We ran HSE06 on Cd3SiO5 (P4/nmm, tetragonal) and found that its computed E_gap is 2.55 eV.
We ran r2SCAN+D4 on GeSe (Cmcm, orthorhombic) and found that its volume per atom is 26.6 Å³ per atom. As measured, GeSe (Pnma) has a volume of 22.91 Å³/atom (diffraction).
When a (331) slab of pyrochlore Cd2Ta2O7 is calculated with r²SCAN, the surface energy per unit area is 1.45 J m-2.
We ran HSE06 on TlTaO4 (P2/c, monoclinic) and found that its computed E_g (direct) is 3.89 eV.
We ran r²SCAN on SrNdCuS3 (Pnma, orthorhombic) and found that its ΔE_f is -1.92 eV per atom.
When Li3MgAg6 (P21/m) is calculated with r²SCAN, the magnetic moment per atom is 0.00 μB per atom.
We ran r²SCAN on a (100) slab of PbSnTe2 (P4/mmm, tetragonal) and found that its surface energy per unit area is 0.27 J m-2.
We ran r²SCAN on a (121) slab of ZrNiIr (Imma, orthorhombic) (no spin) and found that its WF is 4.32 eV.